Simulation summary

1. (1 0 0)-oriented D023 zirconium trialuminide surface, 4.0 Å thin film: r²SCAN mean distance to the nearest neighbour 2.705 Å, distance between the film's outermost nuclei 3.053 Å, shortest distance between two atoms 2.570 Å
2. (1 1 0)-oriented tetragonal lanthanum dicarbide surface in I4/mmm, 11.0 Å thin film: GGA-PBEsol mean distance to the nearest neighbour 1.737 Å, distance between the film's outermost nuclei 8.325 Å, shortest distance between two atoms 1.290 Å
3. wurtzite InP in P63mc, (11-20) surface, 4.2 Å film: GGA-PBE surface energy 0.4 J/m2; vs experiment: InP (F-43m): surface energy = 0.86 J/m² (single crystal, (110) face, indentation bend fracture)
4. beta-InSe in P63/mmc, sheet, 1 layer: rVV10 formation energy -0.4 eV/atom
5. C1 Ge3 Si4 in P-43m: GGA-PBEsol density 3.963 g/cm³, mean distance to the nearest neighbour 2.143 Å, lattice constant a 5.234 Å, mean distance from Ge to its 4 nearest neighbours 2.364 Å, mean distance from C to its 4 nearest neighbours 2.010 Å
6. Al2 S6 Zn3 in R3: GGA-PBEsol lattice constant a 6.506 Å, lattice constant c 18.22 Å
7. Mo1 Sn2 in P6222: GGA-PBE volume 20 Å³/atom
8. Ca1 Sn3 Te4 in Pm-3m: DFT-LDA formation energy -0.7 eV/atom
9. ordered Hf0.5Ti0.5O2, (001)-oriented film, ≈7-Å-thick layer, indices in the ordered crystal's lattice basis: GGA-PBEsol ionization energy 7.2 eV
10. ordered Hf0.25Zr0.25Ti0.5O2 in P-1: GGA-PBEsol energy of mixing from HfTi3O8 and HfZr3O8 in the C2/m structure 7.821 meV/atom
11. Mg in Im-3m: PET-MAD-S 1.6 (machine-learned potential) volume 23 Å³/atom; vs experiment: Mg (P63/mmc): volume = 23.79 Å³/atom (diffraction)
12. Ga1 In1 Li3 in R3m: PET-OMAD-S (machine-learned potential) lowest optical phonon at the zone centre (negative if imaginary) 116.0 cm⁻¹
13. (0 0 1)-oriented B1 rubidium chloride surface, 16.7 Å thin film: HSE06@PBE ionization energy 7.0 eV
14. Cu5 Fe1 Ni1 Pt1 in Amm2: EAM (force field) shear modulus (Hill average) 51.96 GPa, Young's modulus (Hill average) 138.4 GPa, highest zone-centre vibration of the computed cell 279.6 cm⁻¹, energy of mixing from Fe6PtNi and Cu6PtNi in the P-6m2 structure 4.223 meV/atom, Poisson's ratio (Hill average) 0.332, longitudinal speed of sound in a polycrystal 4.307 km/s
15. Pd1 Pt1 S2 in Pmm2, Bi_Pt center (site 2 of 2), sublattice concentration 1/8: GGA-PBEsol theoretical gap between filled and empty levels 0.000 eV
16. Ag1 Br2 Cu1 in P3m1: GGA-PBE elastic Debye temperature 129.7 K
17. (1 1 1)-oriented cuprite copper(I) oxide surface, 5.0 Å thin film: GGA-PBE surface energy 0.7 J/m2
18. Au1 Pt3 in Pm-3m: r²SCAN theoretical band gap 0.0 eV
19. Ge7Sn in Pmn21, neutral Ge vacancy (site 1 of 7), 32-atom cell, Ge-rich: r²SCAN (remark: doubtful) formation energy 1.9 eV
20. (1 1 0)-oriented rocksalt lanthanum arsenide surface in Fm-3m, 19.7 Å thin film: r²SCAN work function 3.4 eV
21. Al1 Nb1 Ru2 in P4/mmm, neutral Ru_Nb center, relative to the pure elements, supercell of 32 atoms: WC (remark: doubtful: it includes the strain energy of another functional's geometry) formation energy 1.5 eV
22. MgRh, (110) film, about 11 Å thick, with Ni for the outermost Rh: GGA-PBE (remark: doubtful) density of states within about 0.2 eV of the Fermi level 0.575 states/eV per atom
23. indium in Fm-3m, Cd_In center, sublattice concentration 1/27: GGA-PBEsol substitution energy 0.1 eV
24. ordered W0.5Mo0.5Si2 in P2: PET-OMat-S (machine-learned potential) bulk modulus 205 GPa
25. (1 1 0)-oriented Nb1 Ru2 Ti1 surface in P4/mmm, 4.3 Å thin film: r²SCAN work function 4.3 eV
26. Al1 C1 Cr1 Mo1 in P63mc, neutral V_Cr center, relative to the pure elements, supercell of 32 atoms: PET-OMat-S (machine-learned potential) formation energy 1.5 eV
27. Na2GaAlO4 in Pc, neutral O vacancy (site 4 of 4), 32-atom cell, from the pure elements: PBEsol+D3 (remark: doubtful: it includes the strain energy of another functional's geometry) formation energy 4.4 eV
28. Ge5 Si1 in P3m1, In_Si center, sublattice concentration 1/4: revPBE (remark: doubtful: it includes the strain energy of another functional's geometry) substitution energy 0.6 eV
29. beta-GaS in P63/mmc, sheet, 1 layer: HSE06@PBE theoretical smallest direct gap 3.707 eV; vs experiment: bulk GaS (P63/mmc): smallest direct gap = 2.92 eV (modulated reflectance at room temperature)
30. GeGaSbTe4 in R3m, sheet, 1 layer: rev-vdW-DF2 (remark: doubtful) density of states within about 0.2 eV of the Fermi level 0.218 states/eV per atom
31. Ga2AlP3 in Imm2, (010) surface, 17.5 Å film: DFT-LDA electron affinity 4.6 eV
32. InGa2AlO6 in R3, Zn substituting for In, 1 in 4: GGA-PBE (remark: doubtful) net spin moment of the cell 1 μB